1. CsHBr2 [I4/mcm]: SG4 atomic volume 34.9 A^3/atom
2. RuAsP [P2/m]: PBEsol atomic volume 15.4 A^3/atom
3. Hg2Zn3Te5 [I-4m2], biaxially strained by +3% in the (001) plane: PBEsol atomic volume 31.2 A^3/atom
4. AuPd2CoSn2 [P3m1]: r2SCAN atomic volume 16.4 A^3/atom
5. NaV2S2O [P4/mmm]: MACE-MPA-0 (machine-learned potential) atomic volume 17.9 A^3/atom
6. Fe7Al [Fm-3m]: OFR2 atomic volume 11.7 A^3/atom
7. Hf2NiRh [P4/mmm]: LDA atomic volume 15.7 A^3/atom
8. In2Ga2PSb3 [P4mm]: PET-OMAD-S (machine-learned potential) atomic volume 24.8 A^3/atom
9. BaYLiSSe2 [Cmcm]: SevenNet-l3i5+D3(BJ) (machine-learned potential) atomic volume 24.8 A^3/atom
10. MnCo8Pt2Pd [Amm2]: PBEsol atomic volume 11.9 A^3/atom
11. MgNb3Ir2NiIn2 [Amm2]: PBEsol atomic volume 16.3 A^3/atom
12. K2CuAuI6 [I4/mmm]: PBEsol atomic volume 37.0 A^3/atom
13. Ag2YGaGeO6 [C2], at 3 GPa: PBEsol atomic volume 13.6 A^3/atom
14. TiWRu3Co2Ni [I212121], pressurized to 2 GPa: MACE-MPA-0 (machine-learned potential) atomic volume 13.0 A^3/atom
15. BaZnPbGa2 [Imm2]: r2SCAN atomic volume 25.1 A^3/atom
16. Sr2SnTe3 [P-3m1]: HSE06 atomic volume 36.0 A^3/atom
17. Mg2Hg6S5Se3 [P3m1]: MACE-MPA-0+D3(BJ) (machine-learned potential) atomic volume 26.4 A^3/atom
18. RuVCoGa [F-43m]: PBEsol atomic volume 12.4 A^3/atom
19. V4Mo3 [R-3m]: SG4 atomic volume 13.9 A^3/atom
20. Sm2BiO2 [I4/mmm]: MACE-MPA-0 (machine-learned potential) atomic volume 22.0 A^3/atom
21. Cs3O4F [I4/mmm]: r2SCAN atomic volume 24.3 A^3/atom
22. stannite-type Cu2CdSnTe4, biaxially strained by +1.2% in the (110) plane: r2SCAN atomic volume 30.7 A^3/atom
23. TlSbTe2 [R-3m], pressurized to 1.5 GPa: PBEsol atomic volume 31.2 A^3/atom [measured: TlSbTe2 (R-3m) at ambient pressure: volume = 32.93 Å³/atom (diffraction)]
24. CoPt4Zn [P4/mmm]: r2SCAN atomic volume 14.3 A^3/atom
25. Ta3B2 [P4/mbm], uniaxially strained by +1.5% along [100]: r2SCAN atomic volume 12.7 A^3/atom
26. CdAl4Sb4Se [R3m], uniaxially strained by +1.2% along [11-20]: r2SCAN atomic volume 29.6 A^3/atom
27. Mg2Pd [Fm-3m]: PBEsol atomic volume 20.3 A^3/atom
28. Zr2NiSi [Pmma]: r2SCAN atomic volume 17.2 A^3/atom
29. Sc2PdSi2 [C2/m], uniaxially strained by -1.2% along [001]: r2SCAN atomic volume 17.2 A^3/atom
30. scheelite-type ScVO4 [I41/a], biaxially strained by -1% in the (001) plane: HSE06 atomic volume 10.3 A^3/atom [measured: unstrained ScVO4 (I41/amd): volume = 11.79 Å³/atom (296 K, diffraction)]
31. LaYScAlO6 [R3], uniaxially strained by -1.5% along [11-20]: PET-MAD-S 1.6+D3(BJ) (machine-learned potential) atomic volume 12.3 A^3/atom
32. CsCl-type RhIn, biaxially strained by -0.5% in the (110) plane: r2SCAN atomic volume 16.5 A^3/atom [measured: unstrained RhIn (Pm-3m): volume = 16.32 Å³/atom (diffraction)]